Calculated properties

## LaRuSi3 (space group I4mm)
DFT (LDA) results
magnetic moment per atom: 0.00 μB/atom

## Hf2Sb (space group C2/m)
DFT-r2SCAN results
shear modulus: 48 GPa
modulus of elasticity: 125 GPa

## NaBa2OsO6 (space group Fm-3m), (110) surface
DFT-r2SCAN results
surface energy per unit area: 0.74 J m⁻²

## HfS2 (space group Ibam)
r2SCAN+rVV10 results
magnetic moment per atom: 0.00 μB/atom

## rock-salt RbF (space group Fm-3m)
DFT-r2SCAN results
ΔH_f: -2.87 eV/atom
experimental value: formation enthalpy -131.9 kcal/mol (298 K)

## Pd8Au7In3 (space group Cmmm), (911) surface
r2SCAN+rVV10 results
surface energy per unit area: 1.47 J m⁻²

## (101) alpha-tungsten disilicide surface, slab: large
RPBE results
DFT-RPBE adsorption energy E_ads of C: 2.50 eV
DFT-RPBE adsorption energy E_ads of O: -0.63 eV
RPBE adsorption energy difference E_ads(C) − E_ads(O): 3.12 eV

## NiCuAl3 (space group P-3m1)
DFT-r2SCAN results
magnetic moment per atom: 0.00 μB/atom

## CaIrO3 (calcium iridate) (space group R-3)
DFT-r2SCAN results
V/N: 12.6 Å³/atom
experimental value: CaIrO3 (Cmcm): volume 11.31 Å³/atom (293 K, diffraction)

## (30-1) InGaI3 surface (space group P21/c)
r2SCAN+rVV10 results
surface energy per unit area: 0.20 J m⁻²

## ordered Sr0.5Ca0.5O (space group R-3m), F_O
a hydrogen-like model (on r2SCAN+rVV10's band mass) results
remark: a hydrogen-like estimate
dopant donor ionisation energy from the conduction-band edge calculated with HSE06: 0.03 eV
deepest defect transition level measured from the nearer of the VBM and CBM (HSE06): 0.03 eV

## Ca3Bi4Cr2O19 (space group R-3)
r2SCAN+rVV10 results
magnetic moment per atom: 0.00 μB/atom

## WMnIrB5 (space group P-3m1)
a learned potential, on a structure that the potential relaxed and DFT didn't results
MLIP-relaxed volume (no DFT relaxation): 9.11 Å³/atom
energy of formation ΔE_f from a machine-learned interatomic potential at the geometry optimized with that potential rather than DFT: -0.210 eV/atom
MLIP energy above competing phases (MLIP-relaxed structure, no DFT relaxation): 96 meV atom⁻¹

## Ba4Bi5As2 (space group P2/m), (20-1) surface
r2SCAN+rVV10 results
work function: 3.16 eV

## (0001) Tl2Zr4N3 surface (space group R-3m)
DFT-r2SCAN results
remark: on (0001), next to Tl
DFT-r2SCAN reaction barrier for H2 dissociation starting from the free molecule and clean surface: 1.04 eV
E_TS for H2 dissociation in r2SCAN: 1.04 eV
E_FS(H2 dissociation, adjacent fragments, r²SCAN): 0.45 eV

## (0001) Cs3Na2CuAs2 surface (space group P63/mmc)
r2SCAN+rVV10 results
surface energy per unit area: 0.17 J m⁻²

## BiAsO3 (space group P21/m)
G0W0 with spin-orbit coupling results
calculated band gap: 3.21 eV

## FeRhAl2 (space group I4/mmm), neutral v_Fe, Fe-rich
DFT-r2SCAN results
defect formation enthalpy ΔH_f: 0.42 eV

## irarsite (IrAsS) (space group P213), (111) face
r2SCAN+rVV10 results
remark: may be polar
surface energy per unit area: 2.26 J m⁻²

## ordered Cd0.25Zn0.75O (space group Pmn21)
DFT-HSE06 results
calculated lowest direct bandgap: 2.00 eV
calculated energy gap including spin-orbit interaction: 1.99 eV
experimental value: Cd0.25Zn0.75O (alloy, P63mc): band gap 2.46 eV (film, near-band-edge luminescence)

## hollandite-type BaTi6O12 (space group I4/m)
DFT-HSE06 results
mass density: 4.46 g/cm³
ΔE vs. competing phases: -7 meV atom⁻¹

## BiInSn6Te8 (space group P4/mmm)
DFT-r2SCAN results
magnetic moment per atom: 0.00 μB/atom

## (010) La2GaN3 surface (space group C2/c), against: GaN
HSE06, as a correction to r2SCAN+rVV10 results
remark: about 1.5 eV more on a face of like energy
ionisation energy calculated with HSE06: 2.73 eV
depth of the HSE06 conduction band minimum below the vacuum level: 0.10 eV

## (111) Fe2Al2Ge surface (space group C2/m)
DFT-r2SCAN results
work function: 4.48 eV

## Ni4SiO6 (space group Pmma)
r2SCAN+U results
mass density: 5.70 g/cm³
ΔE vs. competing phases: 42 meV atom⁻¹

## Fe9Ga (space group P4/m)
DFT-r2SCAN results
shear modulus: 65 GPa
modulus of elasticity: 172 GPa

## Y2CuAl (space group Amm2)
DFT-r2SCAN results
V/N: 23.4 Å³/atom

## La5Ge4 (space group Pnma)
DFT-r2SCAN results
calculated band gap: 0.00 eV

## Ge23MoN32 (space group R-3m)
r2SCANh results
remark: the magnetic order is undecided
magnetic moment per atom: 0.04 μB/atom

## SbBO4 (space group I41/amd)
DFT-r2SCAN results
mass density: 6.06 g/cm³
cohesive energy per atom: 5.14 eV/atom

## (501) ordered BeGe0.4Si0.6N2 surface (space group C222)
DFT-r2SCAN results
ionization energy: 6.29 eV

## Ba2BiInSeS4 (space group Cmc21)
r2SCAN+rVV10 results
V/N: 27.8 Å³/atom